{"compound": "ordered Mg0.5Zn0.5O", "space_group": "P3m1", "system": "+3% biaxial strain in the (0001) plane", "method": "DFT (PBEsol)", "theoretical min. direct gap [eV]": 1.558, "expt.": "Mg0.5Zn0.5O (alloy, P63mc): band gap 4.5 eV (film)"}
{"compound": "ordered Ta0.5Nb0.5Ir", "space_group": "P4/mmm", "method": "MACE-MPA-0 (machine-learned potential)", "ΔEf [eV atom⁻¹]": -0.56}
{"compound": "ordered HgS0.5Se0.5", "space_group": "R-3m", "method": "PET-OMAD-S (machine-learned potential)", "bulk modulus B0 [GPa]": 78}
{"compound": "PtCuAl", "space_group": "F-43m", "method": "DFT (PBE)", "ΔEf [eV atom⁻¹]": -0.28}
{"compound": "In2B2P3As", "space_group": "Pmm2", "system": "+1.5% biaxial strain in the (100) plane, other dimensions held", "method": "DFT (PBEsol)", "electronic density of states near the Fermi level (within about 0.2 eV) [states/eV per atom]": 0.121, "strain energy per atom [meV per atom]": 5.562, "mean in-plane normal stress in the tension-positive convention [GPa]": 3.211}
{"compound": "Ti3NiSi4", "space_group": "Pm", "system": "-0.75% uniaxial strain along [001]", "method": "DFT (PBE)", "V/N [Å^3/atom]": 14.2}
{"compound": "ordered Na0.25Li0.75MnO2", "space_group": "C2/m", "method": "PBE+U", "theoretical Eg sampled on the k-grid (possibly larger than the full-zone gap, set to 0 when less than 0.1 eV) [eV]": 0.58}
{"compound": "BiRuSc2O6", "space_group": "R3", "system": "at 5 GPa", "method": "DFT (PBEsol)", "cell parameter a [Å]": 5.392, "c [Å]": 14.30, "theoretical density [g/cc]": 6.862, "mean nearest-neighbour distance [Å]": 2.051, "mean Sc-site bond distance (CN = 6) [Å]": 2.105}
{"compound": "MgCd2ZnO4", "space_group": "Pm", "method": "DFT (PBEsol)", "shortest Mg nearest-neighbour distance [Å]": 1.957, "longest center-to-vertex distance in the Mg coordination polyhedron [Å]": 1.996}
{"compound": "Al3PAs2", "space_group": "P3m1", "system": "on the lattice of Ga3PAs2", "method": "DFT (PBEsol)", "remark": "without LO-TO splitting", "highest-frequency Γ mode without LO–TO splitting [1/cm]": 433}
{"compound": "Al3As2Sb", "space_group": "I-4m2", "method": "DFT (PBEsol)", "theoretical density [g/cc]": 3.911, "mean nearest-neighbour distance [Å]": 2.509, "cell parameter a [Å]": 4.137, "c [Å]": 17.49, "mean Al-site bond distance (CN = 4) [Å]": 2.532}
{"compound": "Fe4Co3Pt", "space_group": "Cmmm", "method": "DFT (PBE)", "electronic density of states near the Fermi level (within about 0.2 eV) [states/eV per atom]": 0.990, "near-EF spin polarization [%]": -69.63, "maximum atom-resolved spin moment [μ_B]": 2.815}
{"compound": "SnBi4Te7", "space_group": "P-3m1", "system": "+1.2% biaxial strain in the (0001) plane", "method": "vdW-DF-C09", "remark": "doubtful: the gap is so narrow that the bands may be inverted", "harmonic mean of the directional hole effective masses [m₀]": 0.071}
{"compound": "Bi3SbTe6", "space_group": "R3m", "system": "+2% biaxial strain in the (0001) plane", "method": "MACE-MPA-0+D3(BJ) (machine-learned potential)", "strain energy per atom [meV per atom]": 4.311, "mean in-plane normal stress in the tension-positive convention [GPa]": 1.007}
{"compound": "Cs2Sc2SO3", "space_group": "R-3m", "method": "SevenNet-0 (machine-learned potential)", "ΔEf [eV atom⁻¹]": -2.46}
{"compound": "AgCu3Ni2Sn2", "space_group": "Amm2", "system": "+1.5% biaxial strain in the (010) plane", "method": "PET-MAD-S 1.6 (machine-learned potential)", "V/N [Å^3/atom]": 14.4}
{"compound": "ErSi2", "space_group": "P6/mmm", "method": "DFT (PBEsol)", "V/N [Å^3/atom]": 17.7}
{"compound": "WRu2Al", "space_group": "Fm-3m", "method": "DFT (PBE)", "V/N [Å^3/atom]": 14.4}
{"compound": "CdAl2CSi", "space_group": "P3m1", "system": "at 3 GPa", "method": "r2SCAN meta-GGA", "remark": "doubtful", "electronic density of states near the Fermi level (within about 0.2 eV) [states/eV per atom]": 0.300}
{"compound": "NaZn2Al2", "space_group": "I4/mmm", "system": "+2.4% shear strain between [001] and [110]", "method": "DFT-LDA", "mean nearest-neighbour distance [Å]": 2.656, "shortest Na nearest-neighbour distance [Å]": 3.025, "longest center-to-vertex distance in the Na coordination polyhedron [Å]": 3.077}
{"compound": "ordered NiGe0.25Si0.75", "space_group": "Pm", "method": "PET-OMat-S (machine-learned potential)", "V/N [Å^3/atom]": 12.5}
{"compound": "ordered CaMg0.5Cd0.5NI", "space_group": "Cmm2", "method": "PBEsol+D3", "V/N [Å^3/atom]": 25.1}
{"compound": "Nb3W3Co6Ag", "space_group": "Cm", "method": "PET-OMat-S (machine-learned potential)", "remark": "without LO-TO splitting", "highest-frequency Γ mode without LO–TO splitting [1/cm]": 373}
{"compound": "TaMoN2", "space_group": "P-3m1", "method": "PET-OMat-S (machine-learned potential)", "minimum optical phonon frequency ω_min at the Γ point (imaginary modes negative) [1/cm]": 148.2}